First-principles data

| Compound | Space group | System | Method | Remark | Result | observed |
|---|---|---|---|---|---|---|
| rhombohedral Cs$_3$S$_3$Sb | R3m | - | G₀W₀@r2SCAN, before the exciton | - | theoretical G₀W₀ quasiparticle gap (excitonic effects neglected) 4.36 eV | - |
| triclinic BaGe$_2$Ni$_2$O$_8$ | P-1 | element: Li | r2SCAN meta-GGA | - | average binding energy E$_b$ of Li in the voids of the host lattice 3.44 eV per atom; average Li insertion potential vs. Li metal 3.44 V; volume increase of the Li-filled structure relative to the unfilled host -0.5 %; energy of the Li-filled structure relative to competing phases 27 meV per atom; average Li intercalation voltage 3.44 V | - |
| cubic Cu$_3$NaO$_4$ | Pm-3n | - | r2SCAN meta-GGA | - | V/N 9.9 Å3/atom | - |
| orthorhombic BaGeO$_2$Te | Ima2 | - | r2SCAN+rVV10 | - | ρ 5.02 g/cc; energy relative to competing phases 80 meV per atom; cohesive energy of the solid 4.83 eV per atom | - |
| rhombohedral Ag$_3$GdIn$_2$ | R3m | - | r2SCAN meta-GGA | - | total magnetic moment per atom 1.30 Bohr magnetons per atom | - |
| NaSc2InSe4 | C2/m | - | HSEsol | - | formation energy per atom -1.57 eV per atom | - |
| tetragonal Ca$_9$Ge | I4/mmm | - | r2SCAN meta-GGA | - | formation energy per atom -0.13 eV per atom | - |
| Bi4CuCoO8 | P-1 | - | r2SCAN+U | the magnetic order is undecided | maximum on-site magnetic moment 2.50 Bohr magnetons; magnetic polarization J 0.00 T; min(E$_{non}$-FM) − E$_{FM}$ -96 meV per magnetic atom | - |
| orthorhombic FeO$_3$Ti | Pna2$_1$ | - | r2SCAN+U | - | maximum on-site magnetic moment 3.40 Bohr magnetons; magnetic polarization J 0.00 T; min(E$_{non}$-FM) − E$_{FM}$ -18.8 meV per magnetic atom | FeO3Ti (R-3): ordered moment 4 μB (for Fe, approximate, neutron diffraction) |
| orthorhombic Ba$_2$GaPd$_4$Sn | Pmm2 | - | GGA-PBEsol | - | V/N 24.0 Å3/atom | - |
| monoclinic Li$_3$Ni$_2$O$_6$Sb | C2/m | - | r2SCAN meta-GGA | - | V/N 9.3 Å3/atom | volume 9.40 Å³/atom (298 K, diffraction) |
| tetragonal C$_2$HgN$_2$ | I-42d | - | r2SCAN+D4 | - | formation energy per atom 0.56 eV per atom | formation enthalpy 63 kcal/mol (298 K) |
| ScAlAs2 | I-42d | - | HSE06 hybrid DFT | - | formation energy per atom -0.78 eV per atom | - |
| monoclinic AgNaO$_2$ | C2/m | - | r2SCAN meta-GGA | - | first-step weight loss due to O$_2$ release 9.8 % | - |
| trigonal InLiP$_2$Se$_6$ | P-31c | - | HSEsol | - | theoretical energy band gap 1.97 eV | - |
| orthorhombic Cu$_2$MgS$_2$ | Ibam | - | HSEsol | - | theoretical energy band gap 1.41 eV | - |